## CaWO4 (I41/a), Sn substituting for Ca, 1 in 8
HSE06 results
unit-cell parameter a: 5.285 Å
unit-cell parameter c: 11.47 Å
average bond length at the dopant site (8 nearest neighbors): 2.543 Å
atomic volume change ΔΩ/Ω_0: 1.402 %

## FeCo2Al8 (Immm, orthorhombic)
PBEsol results
remark: not the ground state
unit-cell parameter a: 3.949 Å
b-axis lattice constant: 7.088 Å
unit-cell parameter c: 10.59 Å
mass density: 4.364 g/cm³
mean nearest-neighbour distance: 2.472 Å
smallest interatomic separation: 2.456 Å

## ZrMoSe4, isolated sheet
r²SCAN results
unit-cell parameter a: 3.510 Å
b-axis lattice constant: 12.18 Å
thickness between the outermost atoms: 3.393 Å

## CrZn6 (I4/mmm, tetragonal), lithium dopant on a zinc site (Li_Zn) (site 1 of 2), site fraction 1/24
r²SCAN results
unit-cell parameter a: 5.336 Å
unit-cell parameter c: 7.556 Å
average bond length at the dopant site (10 nearest neighbors): 2.683 Å
atomic volume change ΔΩ/Ω_0: 0.619 %

## Ti2VAu (P42/mmc, tetragonal)
r²SCAN results
unit-cell parameter a: 5.003 Å
unit-cell parameter c: 4.983 Å

## Zr3TaS8 (R-3m)
r2SCAN+D3(BJ) results
unit-cell parameter a: 7.180 Å
unit-cell parameter c: 17.83 Å

## YSc7N8 (Pmmm, orthorhombic)
r²SCAN results
unit-cell parameter a: 3.213 Å
b-axis lattice constant: 4.563 Å
unit-cell parameter c: 12.88 Å

## TiFePt2, (100) thin film, t_film ≈ 8 Å, surface ∥ parent {110}_tet
PBEsol results
remark: doubtful
unit-cell parameter a: 3.836 Å
b-axis lattice constant: 7.621 Å
mean nearest-neighbour distance: 2.628 Å
thickness between the outermost atoms: 5.803 Å

## Hf2Ta5C7 (R-3m, rhombohedral)
r²SCAN results
unit-cell parameter a: 3.186 Å
unit-cell parameter c: 54.72 Å

## YAlGe (I4/mmm, tetragonal), lanthanum dopant on an yttrium site (La_Y), site fraction 1/10
r²SCAN results
unit-cell parameter a: 4.138 Å
unit-cell parameter c: 14.45 Å
average bond length at the dopant site (9 nearest neighbors): 3.080 Å
atomic volume change ΔΩ/Ω_0: 1.589 %

## Na2CdSiSe4 (I-42m, tetragonal)
r²SCAN results
unit-cell parameter a: 7.564 Å
unit-cell parameter c: 6.707 Å

## Rh2AgSn4 (R-3m, rhombohedral)
r²SCAN results
unit-cell parameter a: 4.277 Å
unit-cell parameter c: 28.10 Å

## Cu2HgSnTe4 (I-42m), Ru substituting for Sn, 1 in 4
r²SCAN results
unit-cell parameter a: 6.228 Å
unit-cell parameter c: 12.17 Å
average bond length at the dopant site (4 nearest neighbors): 2.543 Å
atomic volume change ΔΩ/Ω_0: -2.560 %

## Ba2Ga3Al4Ge (P-4m2, tetragonal)
r²SCAN results
unit-cell parameter a: 4.597 Å
unit-cell parameter c: 10.77 Å

## SrAgCrSe3 (P21/m, monoclinic), copper dopant on a silver site (Cu_Ag), site fraction 1/4
r²SCAN results
unit-cell parameter a: 7.794 Å
b-axis lattice constant: 3.959 Å
unit-cell parameter c: 9.141 Å
average bond length at the dopant site (8 nearest neighbors): 2.714 Å
atomic volume change ΔΩ/Ω_0: -0.756 %

## C3NH5Br, I substituting for Br in a sheet, 1 in 4
r²SCAN results
unit-cell parameter a: 5.686 Å
b-axis lattice constant: 9.011 Å
thickness between the outermost atoms: 4.113 Å
average bond length at the dopant site (3 nearest neighbors): 2.443 Å
per-atom area change ΔA/A_0: 2.488 %

## Y2Pd6P3 (P31m, trigonal)
r²SCAN results
unit-cell parameter a: 7.240 Å
unit-cell parameter c: 4.131 Å

## TaMoS3Se (P-3m1, trigonal)
r2SCAN+rVV10 results
unit-cell parameter a: 3.283 Å
unit-cell parameter c: 25.03 Å

## bismuth-I, substitutional nickel dopant (Ni_Bi), site fraction 1/32
r²SCAN results
unit-cell parameter a: 4.484 Å
unit-cell parameter c: 12.19 Å
average bond length at the dopant site (6 nearest neighbors): 2.896 Å
atomic volume change ΔΩ/Ω_0: -3.853 %

## Cr8Co (I4/mmm, tetragonal)
r²SCAN results
unit-cell parameter a: 8.491 Å
unit-cell parameter c: 2.838 Å
mass density: 7.709 g/cm³
mean nearest-neighbour distance: 2.446 Å
smallest interatomic separation: 2.444 Å

## BaPt2Ga2 (I4/mmm), K substituting for Ba, 1 in 5
r²SCAN results
unit-cell parameter a: 4.397 Å
unit-cell parameter c: 10.94 Å
average bond length at the dopant site (16 nearest neighbors): 3.457 Å
atomic volume change ΔΩ/Ω_0: -1.092 %

## Ta4V3Rh (P4/mmm, tetragonal), tungsten dopant on a tantalum site (W_Ta), site fraction 1/16
r²SCAN results
unit-cell parameter a: 4.436 Å
unit-cell parameter c: 6.309 Å
average bond length at the dopant site (8 nearest neighbors): 2.696 Å
atomic volume change ΔΩ/Ω_0: -0.474 %

## GaBiO4 (Cmmm, orthorhombic), nitrogen dopant on an oxygen site (N_O) (next to 1 Bi and 2 Ga), site fraction 1/16
r²SCAN results
unit-cell parameter a: 6.600 Å
b-axis lattice constant: 6.708 Å
unit-cell parameter c: 3.240 Å
average bond length at the dopant site (3 nearest neighbors): 2.084 Å
atomic volume change ΔΩ/Ω_0: 1.061 %

## Ba2YCu4O8 (Cmmm)
r²SCAN results
unit-cell parameter a: 3.855 Å
b-axis lattice constant: 27.09 Å
unit-cell parameter c: 3.850 Å
observed: a = 3.869 Å (powder XRD, on the paper's own axes)